Compound; Space group; Case; Functional; Remark; Theoretical band gap [eV]; expt.
wurtzite silicon carbide; -; (10-10) surface, 5.4 Å thick hydrogen-passivated film; HSE06@PBE; -; 4.47; bulk SiC (2H, P63mc): band gap = 3.2 eV
InAl2ScN4; #65; -; optB88-vdW; -; 1.84; -
TlKCl2; #164; (10-10) surface, 3.7 Å thick film; HSE06@PBE; -; 4.26; -
ordered AlP0.4As0.6; #119; (100) surface, 7.9 Å thick film; HSE; -; 1.84; -
HgTe; F-43m; (110) surface, 4.6 Å film; HSE; -; 1.99; bulk HgTe (F-43m): band gap = 0.0 eV (300 K)
niobium pentoxide (Nb2O5); #12; -; GW (G0W0@PBE); -; 4.06; Nb2O5 (U3O8 type): band gap = 3.3 eV
rock-salt lithium chloride; -; -; GW (G0W0@PBE); -; 9.03; band gap = 9.4 eV (NaCl structure)
silver bismuth sulfide (AgBiS2); #166; -; GGA-PBE; -; 0.42; AgBiS2 (cubic distorted rocksalt, Fm-3m): optical gap = 0.9 eV (bulk)
tetragonal zirconia; -; -; HSE06@PBE; -; 6.12; band gap = 5.8 eV (tetragonal)
IrTiO4; #119; -; vdW-DF2; -; 0.00; -
beta-BaZn2As2; I4/mmm; (101) surface, 3.9 Å film; r²SCAN; -; 0.88; bulk BaZn2As2 (tetragonal ThCr2Si2-type (beta), I4/mmm): band gap = 0.23 eV (ceramic, four-probe dc conductivity)
Al2In4P3As3; #8; -; HSE03; -; 1.01; -
Ni2Fe3; #12; (100) surface, 17.4 Å thick film; GGA-PBEsol; -; 0.00; -
cubic gallium arsenide; -; -; PBE+D4; doubtful: the gap is so narrow that the bands may be crossed or inverted; 0.08; band gap = 1.4 eV (300 K)
H2CdO2; P-3m1; -; LDA; -; 1.55; H2CdO2 (P-3m1): band gap = 4.45 eV (nanostructure, 40 nm, optical absorption)
CdCoIrSi; #99; -; GGA-PBEsol; -; 0.00; -
NbTaMgO6; #113; (100) surface, 9.5 Å thick film; SCAN; -; 3.22; -
KYC4; C2/m; (010) surface, 9.7 Å film; HSEsol; -; 3.55; -
silicon phosphide (SiP); -; free-standing 2D crystal; GLLB-SC; -; 3.07; -
ordered Sn0.75Ge0.25Se2; #10; free-standing 2D crystal, 2-layer slab; r²SCAN+D3(BJ); -; 0.62; -
Al2InP3; #36; (100) surface, 12.0 Å thick film; HSE06@PBE; -; 2.51; -
NaI; Fm-3m; -; PBE+D3(BJ); -; 3.76; band gap = 5.89 eV
Be3MgO4; #8; (010) surface, 7.1 Å thick film; PBE0@PBE; -; 6.29; -
Ag3CsS2; #12; (100) surface, 7.3 Å thick film; GGA-PBEsol; -; 0.93; -
ordered Sn0.5Si0.5O2; #65; -; HSE06@PBE; -; 4.04; -
CdGeBr6; #146; free-standing 2D crystal, 3-layer slab; PBE+D3(BJ); -; 1.34; -
NiRuGe2; #123; (110) surface, 6.4 Å thick film; GGA-PBE; -; 0.00; -
Cu2As; #129; (001) surface, 11.9 Å thick film; PBEsol+D3(BJ); -; 0.00; -
AgIrSi2; #31; -; r²SCAN; -; 0.00; -
SnZnPAs; #9; -; HSE03; -; 0.81; -
MgIn5; P-62m; -; AM05; -; 0.00; -
ordered GaSe0.5S0.5; #160; free-standing 2D crystal, 2-layer slab; PBE0@PBE; -; 3.14; -